| crystal | symmetry | system | observed | method | result |
|---|---|---|---|---|---|
| CuIn5Te8 | P-42m | - | - | r2SCAN+rVV10 | lattice thermal conductivity along a at 300 K by the Boltzmann equation in r2SCAN 2.46 W/(m K); lattice thermal conductivity along b at 300 K by the Boltzmann equation in r2SCAN 2.46 W/(m K); lattice thermal conductivity along c at 300 K by the Boltzmann equation in r2SCAN 2.07 W/(m K); free path beyond which half of the heat is carried at 300 K by the Boltzmann equation in r2SCAN 47.3 nm; mean lattice thermal conductivity with one isotope of each element at 300 K by the Boltzmann equation in r2SCAN 2.35 W/(m K); share of the heat-carrying phonons' scattering that is by four-phonon collisions at 300 K by the Boltzmann equation in r2SCAN 13.1 % |
| orthorhombic BaCaO₂ | Pnma | - | - | r²SCAN | bulk modulus 84 GPa |
| KPt2Se3 | R-3m | - | - | r2SCAN+rVV10 | formation energy -0.7 eV per atom |
| SrCaFeTaO6 | P21 | (100) surface | - | r²SCAN | surface energy 1.2 J/m² |
| zircon-type ScVO₄ | I4₁/amd | - | highest zone-centre phonon = 914.2 cm⁻¹ (powder, Raman) | r²SCAN | highest vibration at Γ, without the longitudinal shift 938 cm⁻¹; scattering efficiency of the strongest Raman line between 700 and 1400 cm⁻¹ 460.4 10⁻⁹ per cm and steradian; share of the strongest Raman line between 700 and 1400 cm⁻¹ in the spectrum's area 22 %; scattering efficiency of all the Raman lines between 700 and 1400 cm⁻¹, longitudinal ones aside 925.4 10⁻⁹ per cm and steradian |
| rankinite (Ca₃Si₂O₇) | - | - | - | r2SCAN, quasi-harmonic to first order | mean linear thermal expansion at 300 K by r2SCAN 10.8 10⁻⁶/K; mean linear thermal expansion from 300 to 1000 K by r2SCAN 12.2 10⁻⁶/K; mean Grüneisen parameter at 300 K by r2SCAN 1.33; thermal pressure coefficient at 300 K by r2SCAN 2.89 MPa/K |
| (100) tetragonal Hf₄MoN₄ surface | I4/m | - | - | r²SCAN | surface energy 2.3 J/m² |
| perovskite LaLuO₃ | - | - | - | r²SCAN | density 8.16 g/cm³; energy above competing phases -10 meV/atom; cohesive energy 7.11 eV/atom |